Calculated properties

tetragonal B2NP in No. 115 by DFT-LDA → calculated direct band gap 0.353 eV
trigonal InGa2PAs2 in No. 156 by HSE → calculated direct band gap 0.603 eV
rhombohedral cadmium titanate in No. 161, fixed CdZrO3 cell by B3LYP → calculated direct band gap 4.346 eV; vs expt.: unstrained CdTiO3 (Pnma): band gap = 2.8 eV (powder, diffuse reflectance)
orthorhombic Rb2PbO3 in No. 63, +0.8% strain applied along the [100] axis by HSE06@PBE → calculated direct band gap 2.793 eV
tetragonal Pb2SSe in No. 123, +2.4% (110) biaxial strain, out-of-plane dimension fixed by HSE → calculated direct band gap 0.665 eV; vs expt.: unstrained PbS0.5Se0.5 (alloy, Fm-3m): band gap = 0.33 eV (300 K)
monoclinic SnSi4Ge5 in No. 8, -0.75% strain applied along the [010] axis by GFN1-xTB (tight binding) → calculated direct band gap 0.669 eV
zinc blende indium phosphide, +1.2% (001) biaxial strain by GW (G0W0@LDA) → calculated direct band gap 1.098 eV; vs expt.: unstrained InP (F-43m): band gap = 1.35 eV (300 K)
cubic perovskite cesium lead bromide, under 2 GPa pressure by HSEsol → calculated direct band gap 1.878 eV